{"formula": "In₂KCl₃", "sg": "Immm, #71", "xc": "DFT (PBE)", "lowest optical phonon at the zone centre (negative if imaginary) [cm⁻¹]": -47.73}
{"formula": "double perovskite Ba2MgWO6", "sg": "Fm-3m", "case": "-1.5% uniaxial strain along [001]", "xc": "MACE-MPA-0 (machine-learned potential)", "lowest optical phonon at the zone centre (negative if imaginary) [cm⁻¹]": 112.4}
{"formula": "AcN", "sg": "P63mc", "case": "+1.5% biaxial strain in the (0001) plane", "xc": "PET-OMat-S (machine-learned potential)", "lowest optical phonon at the zone centre (negative if imaginary) [cm⁻¹]": 64.82}
{"formula": "BaSrHgAs2", "sg": "P3m1", "xc": "PET-MAD-S 1.6 (machine-learned potential)", "lowest optical phonon at the zone centre (negative if imaginary) [cm⁻¹]": 52.79}
{"formula": "Cd₆S₃Te₂Se", "sg": "P31m, #157", "xc": "Stillinger-Weber (force field)", "lowest optical phonon at the zone centre (negative if imaginary) [cm⁻¹]": 75.43}
{"formula": "Be2BiBr", "sg": "P3m1", "case": "on the lattice of Be2BiI", "xc": "PBE+D3(BJ)", "lowest optical phonon at the zone centre (negative if imaginary) [cm⁻¹]": -141.4}
{"formula": "AlInPSb", "sg": "P3m1, #156", "xc": "DFT (PBE)", "lowest optical phonon at the zone centre (negative if imaginary) [cm⁻¹]": 49.10}
{"formula": "CdPbSSe", "sg": "Pmm2, #25", "xc": "PET-OMat-S (machine-learned potential)", "lowest optical phonon at the zone centre (negative if imaginary) [cm⁻¹]": 39.28}
{"formula": "Ga₄YN₅", "sg": "R3̄m, #166", "xc": "SevenNet-0 (machine-learned potential)", "lowest optical phonon at the zone centre (negative if imaginary) [cm⁻¹]": -129.1}
{"formula": "hexagonal trisodium bismuthide", "sg": "P6₃/mmc, #194", "xc": "r2SCAN meta-GGA", "lowest optical phonon at the zone centre (negative if imaginary) [cm⁻¹]": 35.82}
{"formula": "1T-TiSe2", "sg": "P-3m1", "case": "at 3 GPa", "xc": "PBE+D3(BJ)", "lowest optical phonon at the zone centre (negative if imaginary) [cm⁻¹]": 145.4}
{"formula": "ordered AlP₀.₆Sb₀.₄", "sg": "R3m, #160", "xc": "PET-MAD-S 1.6 (machine-learned potential)", "lowest optical phonon at the zone centre (negative if imaginary) [cm⁻¹]": 42.55}
{"formula": "CdZnTe2", "sg": "P-4m2", "xc": "DFT-LDA", "lowest optical phonon at the zone centre (negative if imaginary) [cm⁻¹]": 38.21}
{"formula": "ordered Ge₀.₂₅Si₀.₇₅", "sg": "P3m1, #156", "case": "pressure: 2 GPa", "xc": "DFT (PBE)", "lowest optical phonon at the zone centre (negative if imaginary) [cm⁻¹]": 84.02}
{"formula": "SnGe4Si", "sg": "P3m1", "case": "-0.75% biaxial strain in the (11-20) plane", "xc": "GFN1-xTB (tight binding)", "lowest optical phonon at the zone centre (negative if imaginary) [cm⁻¹]": 33.82}
{"formula": "ordered Zr₀.₂₅Hf₀.₇₅N", "sg": "C2/m, #12", "xc": "DFT (PBEsol)", "lowest optical phonon at the zone centre (negative if imaginary) [cm⁻¹]": 122.3}
{"formula": "hexagonal La2O3", "sg": "P-3m1", "xc": "DFT (PBEsol)", "lowest optical phonon at the zone centre (negative if imaginary) [cm⁻¹]": 103.9, "mean electronic relative permittivity": 4.871, "long-wavelength refractive index (mean over directions)": 2.207, "birefringence (extraordinary less ordinary index)": -0.014, "expt.": "electronic permittivity = 4 (refractive index squared), refractive index = 2.03 (at 589 nm)"}
{"formula": "NiAg", "sg": "R-3m", "case": "+0.5% uniaxial strain along [0001]", "xc": "SevenNet-l3i5 (machine-learned potential)", "lowest optical phonon at the zone centre (negative if imaginary) [cm⁻¹]": 99.09}
{"formula": "LaGa2", "sg": "P6/mmm", "xc": "PET-OMat-S (machine-learned potential)", "lowest optical phonon at the zone centre (negative if imaginary) [cm⁻¹]": 49.31}
{"formula": "Ni₂RuGe", "sg": "Fm3̄m, #225", "xc": "SevenNet-l3i5 (machine-learned potential)", "lowest optical phonon at the zone centre (negative if imaginary) [cm⁻¹]": 107.7}
{"formula": "Mn2AgZn", "sg": "P4/mmm", "xc": "PET-OMat-S (machine-learned potential)", "remark": "not the ground state", "lowest optical phonon at the zone centre (negative if imaginary) [cm⁻¹]": 94.85}
{"formula": "TiFeLa₂O₆", "sg": "P4/mmm, #123", "xc": "CHGNet 0.3.0 (machine-learned potential)", "lowest optical phonon at the zone centre (negative if imaginary) [cm⁻¹]": -109.7}
{"formula": "NaYF₄ (sodium yttrium tetrafluoride)", "sg": "R3̄m, #166", "xc": "DFT (PBEsol)", "lowest optical phonon at the zone centre (negative if imaginary) [cm⁻¹]": 104.5, "mean electronic relative permittivity": 2.226, "long-wavelength refractive index (mean over directions)": 1.492, "birefringence (extraordinary less ordinary index)": 0.007}
{"formula": "MgCuO2", "sg": "P-6m2", "xc": "vdW-DF-cx", "lowest optical phonon at the zone centre (negative if imaginary) [cm⁻¹]": 214.4}
{"formula": "BeSe", "sg": "P63/mmc", "xc": "DFT (PBEsol)", "lowest optical phonon at the zone centre (negative if imaginary) [cm⁻¹]": -163.8, "mean electronic relative permittivity": 11.88, "long-wavelength refractive index (mean over directions)": 3.447, "birefringence (extraordinary less ordinary index)": 0.181, "expt.": "BeSe (F-43m): electronic permittivity = 6.1"}
{"formula": "W₃V", "sg": "Cmmm, #65", "xc": "PET-OMat-S (machine-learned potential)", "lowest optical phonon at the zone centre (negative if imaginary) [cm⁻¹]": 96.21}
{"formula": "AlB2-type hafnium diboride", "sg": "P6/mmm, #191", "xc": "DFT (PBE)", "lowest optical phonon at the zone centre (negative if imaginary) [cm⁻¹]": 437.9}
{"formula": "ZrSiTe (zirconium silicon telluride)", "case": "atomically thin sheet", "xc": "r2SCAN meta-GGA", "remark": "doubtful: differences from other cells or methods may come from unequal k-meshes, smearings or other settings", "lowest optical phonon at the zone centre (negative if imaginary) [cm⁻¹]": 64.50}
{"formula": "RbCsGe₂I₆", "sg": "Pm, #6", "xc": "PET-MAD-S 1.6 (machine-learned potential)", "lowest optical phonon at the zone centre (negative if imaginary) [cm⁻¹]": 15.17}
{"formula": "RuOCl₂", "case": "atomically thin sheet, isotropic in-plane strain of +2%", "xc": "PET-MAD-S 1.6 (machine-learned potential)", "lowest optical phonon at the zone centre (negative if imaginary) [cm⁻¹]": 133.6}
{"formula": "SnGe₃Si₂N₈", "sg": "Pm, #6", "xc": "MACE-MPA-0 (machine-learned potential)", "lowest optical phonon at the zone centre (negative if imaginary) [cm⁻¹]": 87.59}
{"formula": "Hf₂SrPbO₆", "sg": "Fm3̄m, #225", "case": "keeping the PbSrTi₂O₆ lattice", "xc": "DFT-LDA", "lowest optical phonon at the zone centre (negative if imaginary) [cm⁻¹]": -258.0, "mean electronic relative permittivity": 5.612, "long-wavelength refractive index (mean over directions)": 2.369, "birefringence (extraordinary less ordinary index)": 0.000}